Calculated properties

Calculations on CdHgZn2S4 (space group P3m1, No. 156) with MACE-MPA-0 (machine-learned potential) yield a volume of 23 Å³/atom. Calculations on CaPd2As2 (space group I4/mmm, No. 139) ((001) biaxial strain, ε = -3%) with r²SCAN yield a volume of 18 Å³/atom. With PET-OMat-S (machine-learned potential), we obtain for Zn5S3Se2 (space group R3m, No. 160) a volume of 22 Å³/atom. Calculations on orthorhombic nickel monogermanide with PET-MAD-S 1.6 (machine-learned potential) yield a volume of 13 Å³/atom. Measurements on it find a volume of 13.40 Å³/atom (diffraction). With SevenNet-0 (machine-learned potential), we obtain for PbZnTe2 (space group I4/mcm, No. 140) a volume of 30 Å³/atom. With PET-OMat-S (machine-learned potential), we obtain for CaMoTe2Cl (space group I-4m2) (remark: doubtful: it relaxed to a cell whose proportions differ from the given one's by over 8%) a volume of 31 Å³/atom. Calculations on RbOH (rubidium hydroxide) (space group Cmcm, No. 63) ((001) biaxial strain, ε = -2%) with revPBE (remark: doubtful: it relaxed to a cell whose proportions differ from the given one's by over 8%) yield a volume of 20 Å³/atom. Calculations on CrNbCN (space group R3m, No. 160) with MACE-MPA-0 (machine-learned potential) yield a volume of 10 Å³/atom. With GGA-PBEsol, we obtain for rock-salt lanthanum monoselenide (space group Fm-3m, No. 225) (P = 3 GPa) a volume of 26 Å³/atom. Experimentally, LaSe (Fm-3m) at ambient pressure has a volume of 27.65 Å³/atom (diffraction). With GGA-PBEsol, we obtain for In2GaSb3 (space group Imm2, No. 44) a volume of 33 Å³/atom. With PET-OMat-S (machine-learned potential), we obtain for HfRu2VO8 (space group P-4m2, No. 115) a volume of 13 Å³/atom. Calculations on HgGa2Te4 (mercury gallium telluride) (space group I-4, No. 82) with GGA-PBE yield a volume of 34 Å³/atom. With rigid-ion Morse (force field), we obtain for MgZn2O3 (space group P3m1, No. 156) ((0001) biaxial strain, ε = +1.5%) a volume of 12 Å³/atom. With PET-MAD-S 1.6 (machine-learned potential), we obtain for Co3NiSi8 (space group C2/m, No. 12) (-1.2% [001] uniaxial strain) a volume of 12 Å³/atom. With PBE+D3(BJ), we obtain for ZrHfO4 (space group P-3m1, No. 164) a volume of 14 Å³/atom. With GGA-PBE, we obtain for WMo2CrN4 (space group P3m1, No. 156) ((0001) biaxial strain, ε = -0.5%) (remark: doubtful) a volume of 10 Å³/atom.